{"compound": "Zn2SeS", "space_group": "I-42d", "method": "r2SCAN", "formation energy [eV/atom]": -0.91}
{"compound": "YN3O9", "space_group": "No. 14", "method": "G0W0 from HSE06", "least direct gap by G0W0 from HSE06 [eV]": 7.90, "excess of the least direct gap over the band gap by G0W0 from HSE06 [eV]": 0.00}
{"compound": "MnP-type NiSi", "space_group": "Pnma", "method": "r2SCAN", "bulk modulus [GPa]": 181, "measured": "bulk modulus 165 GPa (powder, 300 K, synchrotron X-ray diffraction in a diamond anvil cell)"}
{"compound": "Y3GeN2", "space_group": "No. 194", "system": "(10-10) surface", "method": "r²SCAN+rVV10", "work function [eV]": 2.66}
{"compound": "Sc2TeSe", "space_group": "R3m", "method": "r2SCAN", "formation energy [eV/atom]": -1.57}
{"compound": "Al3BC", "space_group": "No. 194", "method": "HSE06", "calculated band gap [eV]": 0.99}
{"compound": "Ta2Ba2O7", "space_group": "No. 63", "method": "r²SCAN, from the elastic constants", "longitudinal sound speed of a polycrystal [km/s]": 5.09, "shear sound speed of a polycrystal [km/s]": 2.97, "Debye temperature from the elastic constants [K]": 386}
{"compound": "ZnCrO(AsO4)", "space_group": "C2/c", "method": "r²SCAN+U", "largest atomic moment [μB]": 2.36, "magnetisation [T]": 0.00, "lead of parallel spins over the best other order [meV per magnetic atom]": -16}